triclinic SnCd₂Pb₂Se₅ (space group P1̄), at p = 4 GPa / r2SCAN / average volume per atom: 24.9 Å^3/atom
triclinic PSnF₇ (space group P1̄) / rVV10 / average volume per atom: 12.6 Å^3/atom
monoclinic SnNi₆Sc₄Ge₃ (space group Pm) / PBEsol / average volume per atom: 15.0 Å^3/atom
HgZn4SeTe4 (space group Cm), at 6 GPa / r2SCAN / average volume per atom: 25.9 Å^3/atom
SrBi2S4 (space group R-3m) / HSE06+D3(BJ) / average volume per atom: 25.2 Å^3/atom
monoclinic Ga₅P₃As₂ (space group C2) / r2SCAN / average volume per atom: 21.2 Å^3/atom
hexagonal SiSn (space group P6₃mc) / r2SCAN / average volume per atom: 27.2 Å^3/atom
tetragonal Ru₄RhHf₅ (space group P4/mmm), +1% isotropic strain within the (001) plane / PET-OMat-S (machine-learned potential) / average volume per atom: 17.3 Å^3/atom
rhombohedral ZnBa₂SeO₆ (space group R3̄m) / HSE06 / average volume per atom: 13.2 Å^3/atom
triclinic UBa₂Na₂O₂S₄ (space group P1̄), +3.6% [001] uniaxial strain / r2SCAN / average volume per atom: 23.7 Å^3/atom; vs measured: unstrained UBa2Na2O2S4 (P-1): volume 22.92 Å³/atom (100 K, diffraction)
tetragonal GdSH (space group P4/nmm) / r2SCAN / average volume per atom: 15.9 Å^3/atom
Cd3Hg3SSe5 (space group Cm) / MACE-MPA-0 (machine-learned potential) / average volume per atom: 30.0 Å^3/atom
orthorhombic InFe₂Y₂ (space group Cmmm), +1.6% isotropic strain within the (010) plane / PBEsol / average volume per atom: 20.4 Å^3/atom
rocksalt NpS / LDA / average volume per atom: 19.3 Å^3/atom
rhombohedral Al₃Ga₄NAs₆ (space group R3m) / SevenNet-l3i5+D3(BJ) (machine-learned potential) / average volume per atom: 21.0 Å^3/atom
trigonal PdCoIr₂Si₂ (space group P3m1), -2% isotropic strain within the (0001) plane / HSE06 (remark: doubtful) / average volume per atom: 13.2 Å^3/atom
Nb3Cu (space group P4/nmm) / r2SCAN / average volume per atom: 16.6 Å^3/atom
monoclinic Au₈Pd₃ (space group C2/m) / EAM (force field) / average volume per atom: 16.3 Å^3/atom
cubic Zn₃HgS₄ (space group P4̄3m), ordered, space group P4̄2m / Stillinger-Weber (force field) / average volume per atom: 21.2 Å^3/atom
cubic Cu₅Sc (space group F4̄3m) / HSE06 / average volume per atom: 13.7 Å^3/atom
triclinic Fe₄As₃PSe₄ (space group P1̄), ordered, space group P1̄, 50% unlike pairs / PBEsol / average volume per atom: 15.0 Å^3/atom
4H(b)-TaSe₂, +1.2% isotropic strain within the (101̄0) plane / r2SCAN+D3(BJ) / average volume per atom: 22.3 Å^3/atom; vs measured: unstrained TaSe2 (P63/mmc): volume 21.75 Å³/atom (diffraction)
rhombohedral Zn₂HgSn₂Se₅ (space group R3m) / SevenNet-l3i5 (machine-learned potential) / average volume per atom: 29.9 Å^3/atom
cubic Cu₃Fe₄YO₁₂ (space group Im3̄), spin-parallel state / r2SCAN (remark: doubtful) / average volume per atom: 9.7 Å^3/atom; vs measured: Cu3Fe4YO12 (Im-3): volume 9.76 Å³/atom (300 K, diffraction)